First-principles data

r2SCAN run on PdAgTl2F6 (I4/m, No. 87) finished: Fermi-level density of states g(EF) in the presence of SOC = 0.13 per eV per atom
r2SCAN run on PtMgSr (P-62m, No. 189) finished: theoretical band gap Eg = 0.00 eV
r2SCAN run on Ga3InPt4Ba2 (P-4m2, No. 115) finished: principal component of the electric field gradient at the barium site = 1.58 ×10²¹ V/m², (Vxx − Vyy)/Vzz at the Ba site = 0.43, magnitude of the Ba quadrupole coupling constant = 9.02 MHz, highest nuclear quadrupole resonance frequency of barium = 4.64 MHz, principal component of the electric field gradient at the indium site = -0.70 ×10²¹ V/m², (Vxx − Vyy)/Vzz at the In site = 0.00
r2SCAN run on SnPtSc (P-62c, No. 190) finished: 3d-projected local density of states at the Fermi level per eV per scandium atom = 0.59, 5d-projected local density of states at the Fermi level per eV per platinum atom = 0.19, 5s-projected local density of states at the Fermi level per eV per tin atom = 0.037, 5p-projected local density of states at the Fermi level per eV per tin atom = 0.28
r2SCAN run on Cr2C3N6 (R-3c, No. 167) finished: principal component of the electric field gradient at the nitrogen site = -1.63 ×10²¹ V/m², (Vxx − Vyy)/Vzz at the N site = 0.90, magnitude of the N quadrupole coupling constant = 0.804 MHz, highest nuclear quadrupole resonance frequency of nitrogen = 0.785 MHz
r2SCAN+rVV10 run on PaK2Se3 (C2/m, No. 12) finished: n-type DOS effective mass = 13 m_e, Nc at 300 K = 1.1e+21 per cm³, separation between the lowest conduction band and the next one of the same spin = 0.00 eV, density-of-states mass md* for holes = 31 m_e, 300 K effective density of valence-band states NV = 4.2e+21 per cm³, splitting between the top valence band and the next same-spin band = 1.85 eV
r2SCAN+rVV10 run on C8H8Cl2CoN4 (I4_122, No. 98) finished: cell volume per atom = 11.4 Å3/atom [measured: volume = 11.93 Å³/atom (293 K, diffraction)]
r2SCAN run on TaW (Cmme) (remark: metallic, and in good metals electrons carry most of the heat) finished: electronic part of the thermal conductivity at 300 K derived from the electrical resistivity via the W–F law = 87 W m⁻¹ K⁻¹, B/G = 2.63, speed of sound (longitudinal) = 4.61 km s⁻¹, shear wave velocity = 2.32 km s⁻¹, average elastic wave velocity vm = 2.60 km s⁻¹, characteristic Debye temperature Θ = 302 K, theoretical minimum κL = 0.78 W m⁻¹ K⁻¹
r2SCAN+rVV10 run on RhOsLa4Cl2 (P2/m, No. 10), 189Os Mössbauer spectrum finished: Os isomer shift relative to a ¹⁸⁹Ir source = -3.30 mm/s
r2SCAN run on Zn2RuMgY4 (R-3m, No. 166), 99Ru Mössbauer spectrum finished: Ru Mössbauer isomer shift with respect to ruthenium metal = 0.16 mm/s, Ru quadrupole interaction eQV_zz = 0.41 mm/s, principal component of the electric field gradient at the ruthenium site = 5.24 ×10²¹ V/m², (Vxx − Vyy)/Vzz at the Ru site = 0.00
r2SCAN+rVV10 run on CdCON2H4Cl2 (P-1, No. 2) finished: C44 = 11.3 GPa, C55 = 8.0 GPa, C66 = 6.5 GPa, C14 = -1.0 GPa, C15 = -3.2 GPa, C16 = 0.0 GPa
r2SCAN run on WZr2B6 (P6/mmm, No. 191) finished: imaginary dielectric function ε2 (interband only) at 0.5 eV = 56, imaginary dielectric function ε2 (interband only) at 0.75 eV = 35, imaginary dielectric function ε2 (interband only) at 1 eV = 29, imaginary dielectric function ε2 (interband only) at 1.25 eV = 26, imaginary dielectric function ε2 (interband only) at 1.5 eV = 18, imaginary dielectric function ε2 (interband only) at 2 eV = 13
r2SCAN run on Y2S6O21 (P-1, No. 2) finished: cell volume per atom = 13.0 Å3/atom
r2SCAN run on DyWC2 (Pnma) finished: mean net atomic charge of Dy from Bader analysis = 1.73 e, mean net atomic charge of W from Bader analysis = 1.61 e, mean net atomic charge of C from Bader analysis = -1.67 e
r2SCAN run on Ca2Ir3In5 (Cmc21) finished: Fermi-level density of states g(EF) in the presence of SOC = 0.46 per eV per atom
r2SCAN run on Ca2Cu3Ga6 (P-62m) finished: C11 = 128 GPa, C12 = 58.5 GPa, C13 = 45.4 GPa, C33 = 114 GPa, C44 = 37.6 GPa